DFT results

At the PET-OMat-S (machine-learned potential) level, GdFe2Ge2 (space group No. 139) shows a mean atomic volume of 16.5 Å³/atom.

At the PET-OMat-S (machine-learned potential) level, LaRhSn3 (space group No. 107) shows a lowest optical-branch frequency at the BZ center (negative for an imaginary mode) of 62.97 cm⁻¹.

At the SCAN level, CoZnO2 (space group No. 156) (ordered P3m1 structure with 50% unlike-atom pairs) (remark: doubtful: it includes the strain energy of another functional's geometry) shows an energy relative to the P3m1 ordering with 33% unlike pairs of -0.497 meV/atom.

According to PET-OMat-S (machine-learned potential), TiFePdSi2 (space group No. 119) has a bulk elastic modulus of 163 GPa.

At the PET-OMAD-S (machine-learned potential) level, SrSi2 (space group P-3m1) shows a Voigt–Reuss–Hill shear modulus of 31.32 GPa, an E_Hill of 78.97 GPa, a C11 of 117.2 GPa, a C12 of 48.75 GPa, a C13 of 34.57 GPa and a C33 of 59.66 GPa.

In experiments on unstrained HfO2 (monoclinic, P21/c), the smallest direct gap is 5.61 eV (powder, 300 K, diffuse reflectance). According to revPBE, HfO2 (space group P42/nmc) (-1% biaxial strain in the (110) plane) has a calculated smallest valence-to-conduction band gap at the same k-point of 4.848 eV.

At the GGA-PBEsol level, thenardite (Na2SO4) (space group Fddd) (+3% biaxial strain in the (001) plane) shows a calculated smallest valence-to-conduction band gap at the same k-point of 4.876 eV.

According to PBE+D3(BJ), In2Al2As3P (space group No. 1) has a calculated band gap of 0.90 eV.

At the mBJ level, ordered In0.25Al0.75N (space group No. 8) shows a conduction-band effective mass of 0.30 mₑ.

According to GGA-PBE, FePtPd3Ni3 (space group No. 115) has a magnetic moment per atom of 0.80 Bohr magnetons per atom.

According to HSE06@PBE, Cd5S2Se2Te (space group No. 44) has a calculated smallest valence-to-conduction band gap at the same k-point of 1.088 eV.

At the GGA-PBEsol level, a sheet of SnBiSbTe4 shows a calculated smallest valence-to-conduction band gap at the same k-point of 0.803 eV.

At the PET-OMAD-S (machine-learned potential) level, W2MoSi6 (space group C222) (+1.2% biaxial strain in the (100) plane) (remark: without LO-TO splitting) shows an ω_max(Γ) of 397 cm⁻¹.

As measured, PbF4 (I4/mmm) at ambient pressure has a volume of 14.48 Å³/atom (diffraction). At the vdW-DF-cx level, lead(IV) fluoride (PbF4) (space group No. 139) (8 GPa) shows a mean atomic volume of 12.9 Å³/atom.

According to vdW-DF-C09, MgZnSn2O6 (space group No. 146) has a hole effective mass mh* harmonically averaged over directions of 2.056 mₑ.

Experiment gives SnO2 (P42/mnm) a shear modulus of 101.7 GPa, a Young's modulus of 262 GPa (single crystal, Voigt-Reuss-Hill average of ultrasonic elastic constants), a C11 of 261.7 GPa (cassiterite (rutile structure), 298 K), a C12 of 177.2 GPa (single crystal) and a C13 of 155.5 GPa (cassiterite (rutile structure), 298 K). At the optB88-vdW level, tetragonal rutile stannic oxide shows a Voigt–Reuss–Hill shear modulus of 82.55 GPa, an E_Hill of 211.3 GPa, a C11 of 200.1 GPa, a C12 of 133.3 GPa and a C13 of 112.7 GPa.